Simulation summary

crystal	symmetry	experiment	functional	remark	result
Ag2AlO12ScSi4	C2	-	HSE06	-	calculated minimum direct band gap 4.74 eV; calculated band gap with SOC 4.65 eV; ρ 4.42 g cm⁻³; energy above the convex hull of competing phases 43 meV/atom
orthorhombic perovskite GaNdO3	-	smallest direct gap = 6.29 eV (generalized ellipsometry)	HSE06	4f levels left out	calculated minimum direct band gap 5.63 eV
Cd5Zn(SH)S5Cl	Cmc21	-	HSE06+D3	-	calculated minimum direct band gap 2.41 eV; calculated band gap with SOC 2.41 eV; ρ 4.61 g cm⁻³; energy above the convex hull of competing phases 19 meV/atom
MgO8Si2Sr3	C2/c	MgO8Si2Sr3 (monoclinic P21/a, P21/c): band gap = 5.96 eV (powder, diffuse reflectance spectroscopy)	HSE06	-	calculated minimum direct band gap 6.58 eV
In3GaO6	Pna21	-	HSE06	-	calculated minimum direct band gap 2.88 eV; calculated band gap with SOC 2.88 eV
BaF5In	P21/c	-	HSE06	-	calculated minimum direct band gap 7.23 eV
Ga2SeSi	I-42d	-	HSE06	-	calculated minimum direct band gap 1.78 eV; calculated band gap with SOC 1.65 eV; ρ 4.38 g cm⁻³; energy above the convex hull of competing phases 43 meV/atom
CdGe3Li6S8Te2	C2	-	HSE06	-	calculated minimum direct band gap 3.10 eV; calculated band gap with SOC 3.02 eV
LiLa2YTa2O8F4	P2/c	-	HSE06	-	calculated minimum direct band gap 6.08 eV
HfO6SmTa	P212121	-	HSE06	4f levels left out	calculated minimum direct band gap 5.86 eV
AgAlS6Te2Zn6	Fmm2	-	HSE06	-	calculated minimum direct band gap 2.50 eV; calculated band gap with SOC 2.44 eV
B4C4NaY	I422	-	HSE06	-	calculated minimum direct band gap 1.29 eV; calculated band gap with SOC 0.64 eV; ρ 3.34 g cm⁻³; energy above the convex hull of competing phases 102 meV/atom
MgZn2Ge6As8	P4332	-	HSE06	-	calculated minimum direct band gap 1.83 eV; calculated band gap with SOC 1.72 eV
As2Ca2In2Te	P63/mmc	-	HSE06	-	calculated minimum direct band gap 0.76 eV; calculated band gap with SOC 0.70 eV
chalcopyrite AgAlTe2	-	band gap = 2.27 eV	HSE06	-	calculated minimum direct band gap 2.12 eV
Au2S3Si	P-1	-	HSE06	-	calculated minimum direct band gap 3.39 eV
CO5Y2	C2/c	-	HSE06	-	calculated minimum direct band gap 6.16 eV
GaAs3O9	C2/c	-	r2SCAN+U	-	calculated minimum direct band gap 3.42 eV
MoSe3TeW	Pmn21	-	HSE06	-	calculated minimum direct band gap 1.07 eV; calculated band gap with SOC 0.73 eV; ρ 7.38 g cm⁻³; energy above the convex hull of competing phases 35 meV/atom
pyrite-type CdS2	Pa-3	-	HSEsol	-	calculated minimum direct band gap 2.43 eV; ρ 4.75 g cm⁻³; energy above the convex hull of competing phases 49 meV/atom
CaO6Sr3Zr	R-3c	-	HSE06	-	calculated minimum direct band gap 5.40 eV; calculated band gap with SOC 5.29 eV
HgMgTe2	I-42d	-	HSE06	-	calculated minimum direct band gap 1.63 eV; calculated band gap with SOC 1.35 eV
CsLaO7Ta2	Pmc21	-	HSE06	-	calculated minimum direct band gap 4.19 eV; calculated band gap with SOC 4.18 eV
O8PbZr3	I-42m	-	HSE06	-	calculated minimum direct band gap 3.67 eV; calculated band gap with SOC 3.61 eV
AlGa2P3	P3m1	-	HSE06	-	calculated minimum direct band gap 2.64 eV
YPaO4	R-3m	-	HSEsol	-	calculated minimum direct band gap 3.99 eV; ρ 8.28 g cm⁻³; energy above the convex hull of competing phases 94 meV/atom
Al3O6Ru	C2	-	HSE06	-	calculated minimum direct band gap 2.07 eV; calculated band gap with SOC 1.84 eV
InSe6Y3	Pnnm	-	HSE06	-	calculated minimum direct band gap 1.45 eV; calculated band gap with SOC 1.42 eV
HgO3Ti	P-1	-	HSE06	-	calculated minimum direct band gap 3.26 eV; calculated band gap with SOC 3.24 eV
O4SnZr	P2/c	-	HSE06	-	calculated minimum direct band gap 5.42 eV
Ba2CuO6W	I4/mmm	-	r2SCAN+U	-	calculated minimum direct band gap 2.19 eV
Bi3InO6	R-3	-	HSE06	-	calculated minimum direct band gap 3.36 eV